PET-OMat-S (machine-learned potential) gives Cd3MgS4 [Amm2] (uniaxial [001] strain of -1.5%) an energy relative to the unstrained cell of 0.493 meV/atom and a uniaxial stress, positive in tension of -0.411 GPa.
PBEsol predicts that MnNaO2 [P-1] (biaxial ε∥ = -2.4%, (001) plane) has a largest spin moment on one atom of 3.003 μB and a mean in-plane stress, positive in tension of -6.283 GPa. When unstrained MnNaO2 (P-1) is measured, the ordered moment is 2.92 μB (for Mn, neutron powder diffraction).
EAM (force field) gives Ag2Mg [Cmcm] a lowest optical phonon at the zone centre (negative if imaginary) of 65.02 cm⁻¹.
r2SCAN predicts that O6Sr2TiZr [Fm-3m] (biaxial ε∥ = -2%, (111) plane) has a computed band gap of 2.89 eV.
r2SCAN gives AsErLaP [R3m] a magnetic moment of 0.73 μB per atom.
LDA predicts that NiPtSi4V2 [Pm] has a mean distance from the V site to its first shell of neighbours of 2.692 Å.
PET-OMAD-S+D3(BJ) (machine-learned potential) gives Ba2SbNbTe6 [P-3m1] (at 1 GPa) a volume of 30.6 Å³ per atom.
PBE gives AlGa2N3 [P-3m1] (pressurized to 3 GPa) (remark: without LO-TO splitting) a highest zone-center phonon of 685 cm⁻¹.
PBE predicts that MnAl [Pm-3m] (remark: not the ground state) has a formation energy of -0.11 eV per atom. Experimentally, MnAl (phase not stated) has a formation enthalpy of -43.4 kJ/mol, or -0.225 eV/atom.
HSE06 gives Pb2SSe [P-4m2] a computed smallest direct gap of 1.517 eV. Measurements on PbS0.5Se0.5 (alloy, Fm-3m) find a band gap of 0.33 eV (300 K).
HSE06@PBE gives Al4SbP3 [P-43m] (+1% uniaxial strain along [001]) a computed band gap of 1.20 eV.
PBEsol gives Al2LaLuO6 [Imm2] a volume of 10.5 Å³ per atom.
revPBE gives WC-type MoP a density of states within about 0.2 eV of the Fermi level of 0.411 states/eV per atom and a mean Fermi velocity of 5.928 10⁵ m/s.
PBE predicts that hexagonal Cl3CsMg (uniaxial [0001] strain of -0.75%) has a mean transverse strain of 0.093 %.
PBEsol gives Ga2LiPd [Fm-3m] ((001) biaxial strain, ε∥ = +2.4%, ε⊥ = 0) a density of states within about 0.2 eV of the Fermi level of 0.260 states/eV per atom, a mean Fermi velocity of 10.01 10⁵ m/s, an energy relative to the unstrained cell of 9.853 meV/atom and a mean in-plane stress, positive in tension of 4.500 GPa.
SevenNet-l3i5 (machine-learned potential) gives WMoN2 [Pmc21] (-1.5% biaxial strain in the (100) plane) a volume of 10.2 Å³ per atom.
PBEsol gives Zr4Cu4HgGe [Cmmm] a formation energy of -0.31 eV per atom.
AM05 predicts that CaPt10Sr [P6/mmm] (remark: doubtful: it includes the strain energy of another functional's geometry) has a formation energy of -0.46 eV per atom.
PBEsol predicts that MgO2Zn [R-3m] has a computed band gap of 2.55 eV. Measurements on Mg0.5Zn0.5O (alloy) find a band gap of 4.5 eV (film).
RPBE predicts that CMn3Sn [Pm-3m] has a computed band gap of 0.00 eV. Experimentally, CMn3Sn (Pm-3m) has a band gap of 0 eV (a metal, no gap).
PBE predicts that HfO6Sr2Ti [Amm2] has an electron effective mass of 2.27 electron masses.
PBEsol+U predicts that CaPbTi2O6 [P4/mmm] (remark: doubtful) has a hole mass (harmonic mean over directions) of 1.387 m_e.
PBEsol predicts that PtZnAl [F-43m] has a volume of 17.0 Å³ per atom.
HSE06@PBE predicts that Ge2O8SiZr [Cmmm] (biaxial ε∥ = -0.8%, (001) plane) has a computed band gap of 4.09 eV.